TiSi$_{4}$C$_{5}$ in P3m1 by PET-OMat-S (machine-learned potential) -> mean atomic volume 11.1 Å^3/atom
CdZn4S5 in P3m1, +2% biaxial strain in the (0001) plane by r2SCAN -> mean atomic volume 21.2 Å^3/atom
Au$_{2}$Ag$_{7}$Sn$_{3}$ in Amm2 by r2SCAN -> mean atomic volume 19.5 Å^3/atom
L11 CoPt, alternating spin-up and spin-down (10-11) planes by PBE -> mean atomic volume 13.6 Å^3/atom; vs experiment: CoPt (P4/mmm): volume = 13.34 Å³/atom (diffraction)
inverse spinel magnesium orthostannate in Imma by PBEsol -> mean atomic volume 11.6 Å^3/atom
ordered In$_{0.25}$Ga$_{0.625}$Al$_{0.125}$N in Cm by PET-OMat-S+D3(BJ) (machine-learned potential) -> mean atomic volume 12.3 Å^3/atom
In$_{5}$Sn in R32, +1% isotropic strain within the (0001) plane by PBE+SOC -> mean atomic volume 28.0 Å^3/atom
InGa$_{2}$N$_{3}$ in Cm by PBE -> mean atomic volume 13.1 Å^3/atom
Sn$_{3}$SiGe$_{5}$C$_{9}$ in P31m, -2% isotropic strain within the (0001) plane by PBEsol -> mean atomic volume 12.6 Å^3/atom
arsenopyrite (iron arsenide sulfide) by PBEsol -> mean atomic volume 13.9 Å^3/atom; vs experiment: volume = 14.62 Å³/atom (diffraction)
In$_{3}$Al$_{3}$N$_{5}$P in P3m1 by PET-OMAD-S (machine-learned potential) -> mean atomic volume 14.0 Å^3/atom
Ni$_{5}$Ga$_{3}$ in Cmmm by PET-OMAD-S (machine-learned potential) -> mean atomic volume 11.4 Å^3/atom; vs experiment: volume = 11.92 Å³/atom (diffraction)